Computed values

[GGA-PBE] In₂AsSb (space group P4̄m2): density of states N(E) averaged over approximately EF ± 0.2 eV = 0.429 states/eV per atom
[LDA] W₃GeO₈ (space group Pmmm): theoretical band gap = 0.00 eV
[LDA] ZrTiO4 (space group Cmmm): cell length a = 6.589 angstrom, lattice constant b = 6.650 angstrom, lattice parameter c = 3.085 angstrom, volumetric mass density = 4.989 g cm⁻³, mean NN distance = 1.969 angstrom, minimum first-shell distance around Zr = 2.056 angstrom; vs experimental value: ZrTiO4 (orthorhombic, Pbcn): density = 5.15 g/cm³ (theoretical density from unit cell)
[GGA-PBE] FeNi₂ (space group Cmmm): magnetic moment per atom = 1.37 μB per atom; vs experimental value: FeNi2 (alloy, Fm-3m): saturation moment per atom = 1.444 μB (2 K, SQUID)
[GGA-PBE] CoFe (space group R3̄m): volumetric mass density = 8.398 g cm⁻³, mean NN distance = 2.512 angstrom, cell length a = 2.532 angstrom, lattice parameter c = 12.26 angstrom, shortest interatomic distance involving Co = 2.512 angstrom; vs experimental value: CoFe (phase not stated): density = 8.3 g/cm³ (Permendur, nominal 50% Co)
[GGA-PBE] PdPt₂Ni (space group Pmmm), [010] axis strained uniaxially by -3.6%: magnetic moment per atom = 0.40 μB per atom
[rev-vdW-DF2] HfReS₂Se₂ (space group P3m1), (0001) plane strained biaxially by +3%, remaining dimensions unchanged: density of states N(E) averaged over approximately EF ± 0.2 eV = 0.482 states/eV per atom, strain-induced change in total energy = 24.63 meV/atom, mean in-plane stress σ∥ (positive = tensile) = 6.096 GPa
[GGA-PBE] LiAg₃ (space group P6₃/mmc): DOS at the Fermi level = 0.315 states/eV per atom